Computed values

formula; symmetry; case; functional; remark; result; measured
hexagonal SnW; P6/mmm, No. 191; -; DFT (r2SCAN); -; "calculated density 11.81 g cm⁻³; average nearest-neighbor distance 2.815 angstrom; a 5.588 angstrom; lattice parameter c 4.720 angstrom; average distance from the W site to its 10 nearest neighbors 2.820 angstrom"; -
rhombohedral chromic oxide (Cr₂O₃); R3̄c, No. 167; -; DFT-PBEsol; not the ground state; magnetic moment per atom 1.20 μB/atom; -
VNi2; I4/mmm; -; DFT (r2SCAN); -; computed energy gap 0.00 eV; -
Sr3CaBr8; I4/mmm; +3% uniaxial strain along [001], other dimensions held; DFT-PBEsol; without LO-TO splitting; highest-frequency Γ mode without LO–TO splitting 151 1/cm; -
trigonal AsLiSn; P3m1, No. 156; -; rev-vdW-DF2; -; average volume per atom 24.0 Å³/atom; -
tetragonal FeHfNiSi₂; I4̄m2, No. 119; -2.4% [001] uniaxial strain; r²SCAN+SOC; -; average volume per atom 13.1 Å³/atom; -
PtPd6Cu; Fm-3m; -; r²SCAN+SOC; -; ΔHf -0.06 eV atom⁻¹; -
tetragonal Co₂Ge₂Lu; I4/mmm, No. 139; +3% [001] uniaxial strain; HISS; without LO-TO splitting; highest-frequency Γ mode without LO–TO splitting 336 1/cm; -
ZrRuPdGa; I-4m2; -; DFT-PBEsol; -; bulk modulus B0 190 GPa; -
HfZr2; I4/mmm; -; MACE-MPA-0 (machine-learned potential); -; average volume per atom 23.0 Å³/atom; -
tetragonal CTiW; I4₁md, No. 109; -; DFT-PBEsol; -; intrinsic resistivity at 300 K 33.7 μΩ·cm; -
tetragonal AgAuMg₂; I4̄m2, No. 119; -; LAK; -; average volume per atom 18.5 Å³/atom; -
FrInS2; C2/c; -; DFT (r2SCAN); without LO-TO splitting; highest-frequency Γ mode without LO–TO splitting 343 1/cm; -
hexagonal GeSn; P6₃mc, No. 186; -; PET-OMAD-S (machine-learned potential); -; average volume per atom 28.5 Å³/atom; -
MoRu2Si; P4/mmm; -; DFT-PBEsol; -; computed energy gap 0.00 eV; -
Ta3Pd2; I4/mmm; -1% biaxial strain in the (001) plane; DFT-PBEsol; -; lowest optical phonon frequency at Γ (imaginary shown as negative) 103.8 1/cm; -
Sc2Se3; C2/c; -; GW (G₀W₀@r²SCAN); -; computed minimum direct band gap 1.976 eV; Sc2Se3 (Fddd): band gap = 2.13 eV
trigonal BrCs₃F₂; P3̄m1, No. 164; ε_biax = -4.5% in the (101̄0) plane; HSE12+SOC; -; computed energy gap 5.85 eV; -
rhombohedral ClHOTh; R3̄m, No. 166; -; HSE06+D3(BJ); -; average volume per atom 16.1 Å³/atom; -
zincblende cadmium(II) sulfide; F4̄3m, No. 216; strained +3% in shear between [110] and [001]; PBEsol+D3(BJ); -; computed minimum direct band gap 0.871 eV; unstrained CdS (sphalerite, F-43m): band gap = 2.42 eV (298 K)
TiNbSi; P4/nmm; -; DFT-PBEsol; -; ΔHf -0.60 eV atom⁻¹; -
CsCl-type InRh; -; -; PET-OMat-S (machine-learned potential); -; average volume per atom 17.0 Å³/atom; volume = 16.32 Å³/atom (diffraction)
tetragonal CaN₄SrZr₂; P4mm, No. 99; -; DFT-PBEsol; without LO-TO splitting; highest-frequency Γ mode without LO–TO splitting 736 1/cm; -
orthorhombic BeS₂Zn; Pmn2₁, No. 31; -; DFT (LDA); doubtful; reciprocal of the direction-averaged inverse hole effective mass 0.690 m0; -